Calculated properties

When ScIn2GaO6 (space group P-6m2) is calculated with r²SCAN, the enthalpy of formation is -2.36 eV atom⁻¹.

When eta-Fe<sub>5</sub>Si<sub>3</sub> (ε<sub>biax</sub> = -3.6% in the (0001) plane, all other strains zero) is calculated with GGA-PBEsol, the D(E) averaged from about 0.4 eV below to about 0.4 eV above E<sub>F</sub> is 0.877 states/eV per atom, the spin polarization near E<sub>F</sub> is -16.60 %, the max. atomic spin moment m<sub>s</sub> is 1.442 Bohr magnetons, the strain energy is 51.66 meV atom⁻¹ and the avg. in-plane stress (+ = tension) is -22.67 GPa. Experimentally, unstrained Fe5Si3 (D8_8 (Mn5Si3 type), P63/mcm) has an ordered moment of 1.55 μB (for Fe, 0 K, 6g site).

When rocksalt lead(II) sulfide is calculated with DFT-LDA, the atomic volume is 25.0 A^3/atom. In the lab, it shows a volume of 25.91 Å³/atom (150 K, diffraction).

When YScInN3 (space group P3m1) is calculated with GGA-PBEsol, the enthalpy of formation is -1.24 eV atom⁻¹.

When MgZnHfSnO<sub>6</sub> (space group R3) (under uniaxial strain of -1.2% in the [0001] direction) is calculated with PET-MAD-S 1.6 (machine-learned potential), the strain energy is 1.028 meV atom⁻¹ and the uniaxial stress (tension positive) is -2.424 GPa.

We ran MACE-MPA-0 (machine-learned potential) on ordered Ta<sub>0.5</sub>Nb<sub>0.5</sub>P (space group Imm2) (under uniaxial strain of -0.5% in the [100] direction) (remark: without LO-TO splitting) and found that its highest optical phonon frequency at Γ is 310 1/cm.

We ran LDA (VWN) on Na<sub>2</sub>CuCl<sub>3</sub> (space group P-3m1) and found that its calculated VBM–CBM gap is 1.60 eV.

We ran SevenNet-0 (machine-learned potential) on CuZnO<sub>2</sub> (space group P3m1) and found that its wavenumber of the lowest-lying optical phonon at the Brillouin zone centre (negative if imaginary) is 35.63 1/cm.

When RuCoNi<sub>3</sub>Al<sub>5</sub> (space group Amm2) (under uniaxial strain of +3% in the [010] direction) is calculated with r²SCAN+rVV10, the magnetic moment per atom is 0.15 μ_B/atom.

When SrNiOTe (space group Cmcm) (under an applied pressure of 4 GPa) is calculated with r²SCAN+SOC (remark: doubtful: the average over energy may be far from the value at the Fermi level itself, and can even change the other way), the D(E) averaged from about 0.2 eV below to about 0.2 eV above E<sub>F</sub> is 0.272 states/eV per atom.

We ran rev-vdW-DF2 on ordered MoReS<sub>0.5</sub>Se<sub>3.5</sub> (space group P3m1) and found that its D(E) averaged from about 0.4 eV below to about 0.4 eV above E<sub>F</sub> is 0.583 states/eV per atom.

We ran HSE06@PBE on ordered Sn<sub>0.25</sub>Si<sub>0.75</sub>O<sub>2</sub> (space group C2/m) (biaxially strained by -0.5% in the (100) plane) and found that its calculated VBM–CBM gap is 5.58 eV.